Simulation summary

According to HSE, a neutral Se-on-Sn antisite in a sheet of Pd5SnSe2 (32-atom cell) has a workfunction of 5.08 eV.
According to GGA-PBEsol, LaY5Sn3N2 (Imm2) has a DOS near E_F (about ±0.4 eV) of 0.241 states/eV per atom and an excess enthalpy over a mechanical mixture of I4/mmm La6Sn3N2 and I4/mmm Y6Sn3N2 of 31.11 meV per atom.
At the rVV10 level, Sn3PtS8 (P-3m1) shows a heat of formation of -0.51 eV per atom.
According to r²SCAN+rVV10, nickel replacing zinc (site 2 of 3) in SnZn5Y6 (C2/m) (1 of 10 replaced) has a substitution energy E_sub of 0.25 eV.
At the GGA-PBEsol level, Fe2Co3PtNi2 (Cmmm) shows a heat of formation of -0.06 eV per atom.
At the HSE level, AgSbH4F2 (I4/mmm) (remark: doubtful: it includes the strain energy of another functional's geometry) shows a heat of formation of -0.41 eV per atom.
According to r²SCAN, BaO6Br2 (C2/c) has a lattice constant a of 12.35 Å, a b lattice parameter of 7.993 Å, a lattice parameter c of 8.580 Å, a crystal density of 3.993 g/cc, an average nearest-neighbor distance ⟨d_NN⟩ of 1.787 Å and a lattice angle β of the conventional cell of 129.5 °. Experimentally, it has a = 13.315, b = 7.902, c = 8.58 Å (single crystal, single-crystal X-ray diffraction, on the paper's own axes).
At the HSE level, a PdRhAs(100) slab (P4/nmm) (d_slab = 9.6 Å) (remark: doubtful: it includes the strain energy of another functional's geometry) shows a surface energy per unit area of 1.41 J m-2.
According to GGA-PBEsol, BaSrPt (P3m1) has a C33 of 21.36 GPa, a C44 of 4.32 GPa, a Poisson's ratio (Voigt–Reuss–Hill average) of 0.313, a polycrystalline P-wave velocity of 2.159 km s⁻¹, an aggregate shear-wave velocity V_S of 1.126 km s⁻¹ and a Debye temperature from elastic wave velocities of 109.6 K.
At the GFN1-xTB (tight binding) level, Ga2Al3InPAs5 (Cm) shows a G_VRH of 26.33 GPa, an E_Hill of 69.47 GPa, a highest zone-center phonon frequency of the computed cell of 393.4 cm-1, an excess enthalpy over a mechanical mixture of Cm InAl5PAs5 and Cm InGa5PAs5 of -25.86 meV per atom, a Poisson's ratio (Voigt–Reuss–Hill average) of 0.319 and a H_V (empirical estimate) of 3.976 GPa.
At the r²SCAN level, a RhSrF6(11-20) slab (R-3m) (d_slab = 10.8 Å) shows a surface energy per unit area of 0.16 J m-2.
At the HSE level, the (110) surface of MgScGa (F-43m) (9.0 Å film) shows an EA of 3.70 eV.